Calculated properties

compound & space group & system & method & remark & result & measured \\
\hline
ZrGe2O6 & P-31m, #162 & (10-11) surface plane & r2SCAN & - & electron affinity Eea calculated with a semilocal XC functional 3.90 eV; ionization potential (semilocal DFT) 8.04 eV & - \\
Mg2RhCu3 & R-3m, #166 & (10-14) surface plane & r2SCAN & - & surface energy 1.48 J/m^2 & - \\
Na2CuP & Cmcm, #63 & (100) surface plane & r2SCAN & - & IP 2.34 eV & - \\
Y3Cu2Al7 & R-3m, #166 & (0001) surface plane & r2SCAN & on (0001), next to Al and Y & r2SCAN E_act for surface dissociation of H2 (gas-phase initial state) 0.232 eV; r2SCAN H2* dissociation barrier 0.43 eV; energy of the H2 dissociation transition state with the r2SCAN functional 0.23 eV; energy of dissociatively adsorbed H2 with adjacent fragments, using the r²SCAN functional -0.03 eV & - \\
Ra2BiFeS5 & Pnma, #62 & - & r2SCAN+rVV10 & - & B0 33 GPa & - \\
Sc6S5 & C2/m, #12 & - & r2SCAN & - & B0 96 GPa & - \\
CdZn3Se4 & P-43m, #215 & - & HSE06 & - & calculated minimum direct band gap 2.10 eV & CdZn3Se4 (alloy, F-43m): band gap = 2.46 eV (film, 15 K, photoluminescence) \\
Na2Y2B2TeO10 & P21/c & - & r2SCAN & - & mass density 4.32 g cm⁻³; energy relative to competing phases -18 meV/atom; cohesive energy of the solid 5.79 eV atom⁻¹ & density = 4.339 g/cm³ (calculated from X-ray cell, X-ray diffraction) \\
MgZn3O4 & Cm, #8 & - & derived from a search for surface states (r2SCAN) & - & bulk bandgap retention at the surface with a semilocal functional 89 % & - \\
Ti4C3N & Pm-3m, #221 & (100) surface plane & RPBE & on the Ti2CN side of (100), O next to Ti, H to C and Ti & RPBE activation energy for H2O dissociation from the gas phase 0.21 eV; activation barrier Ea for H2O(ads) dissociation calculated with the RPBE functional 0.46 eV; transition-state energy ETS for dissociative adsorption of H2O with the RPBE functional 0.21 eV & - \\
CsPaO3 & Pm-3m & - & HSE06 & - & calculated minimum direct band gap 4.93 eV & - \\
AgPtSbS2 & Cmc2_1, #36 & - & HSE06 & - & calculated band gap 0.72 eV & - \\
Cs4TlBr6 & P4/mnc, #128 & - & r2SCAN+rVV10 & the magnetic order is undecided & maximum local moment m_max 0.15 μ_B; saturation magnetic polarisation Js 0.00 T; magnetic energy difference ΔE = E_other − EFM (lowest-energy other order) -2 meV per magnetic atom & - \\
RuB & P-6m2 & - & PBEsol & - & atomic volume 9.9 A^3/atom & - \\
CuGeAsS & Cc, #9 & - & HSE06 & - & E_form -0.20 eV atom⁻¹ & - \\
Ba3Sn2P4 & P2_1/c, #14 & - & HSE06 & - & calculated band gap 1.34 eV & - \\